Computed values

Al5N2P2As (R3m), -3% uniaxial strain along [1-100]
functional: optB88-vdW
density of states within about 0.2 eV of the Fermi energy: 0.046 states/eV per atom

HfTaW (Imma, no. 74)
functional: GGA-PBEsol
longitudinal wave velocity of the polycrystalline aggregate: 4.255 km s⁻¹
polycrystalline shear wave velocity: 2.074 km s⁻¹
θD from elastic constants: 261.9 K

Al5As2PSb2 (R3m, no. 160)
functional: GGA-PBEsol
ΔEf: -0.3 eV/atom

CdHg2SeTe3Zn (Cm, no. 8)
functional: Stillinger-Weber (force field)
VRH shear modulus G: 18.29 GPa
Young's modulus (Voigt–Reuss–Hill average): 48.60 GPa
maximum phonon frequency at Γ (simulation cell): 277.7 1/cm
mixing energy relative to CdHg3SeTe3 and CdZn3SeTe3 in the R3m structure: 4.034 meV per atom
polycrystalline Poisson's ratio ν (Hill average): 0.329
longitudinal wave velocity of the polycrystalline aggregate: 3.199 km s⁻¹

Gd2Si2O7 (C2/m), -0.75% biaxial strain in the (100) plane
functional: MACE-MPA-0 (machine-learned potential)
energy difference ΔE with respect to the unstrained lattice: 0.897 meV per atom
mean in-plane stress σ∥ (positive = tensile): -1.386 GPa

MoB3 (molybdenum triboride) (R-3m, no. 166)
functional: HSE03
density of states within about 0.2 eV of the Fermi energy: 0.102 states/eV per atom

MgSrZn4 (P6/mmm, no. 191)
functional: PBEsol+D3
ΔEf: -0.2 eV/atom

Ac2Ba2BrIO4 (Amm2, no. 38)
functional: HSE
remark: doubtful: it includes the strain energy of another functional's geometry
mixing energy relative to BaAcO2I and BaAcO2Br in the I4mm structure: 2.290 meV per atom

PbTiO3 (PTO) (Imma, no. 74)
functional: GGA-PBEsol
cell volume per atom: 13 Å3/atom
measured: PbTiO3 (P4mm): volume 12.67 Å³/atom (158 K, diffraction)

AlAsInP (Pmm2, no. 25)
functional: r²SCAN
theoretical density: 4.247 g/cm^3
mean distance to the closest neighbouring atom: 2.482 angstrom
lattice parameter along the a axis: 4.079 angstrom
b-axis length: 4.092 angstrom
lattice parameter c: 11.60 angstrom
mean distance between the aluminum site and the 4 closest atoms: 2.426 angstrom

Li3P (Pm-3n)
functional: optB88-vdW
calculated Eg (direct): 1.231 eV

stibnite antimony sulfide (Pnma, no. 62), +2% uniaxial strain along [001]
functional: PET-MAD-S 1.6+D3(BJ) (machine-learned potential)
energy difference ΔE with respect to the unstrained lattice: 0.803 meV per atom
uniaxial stress (+ tensile, − compressive): 0.532 GPa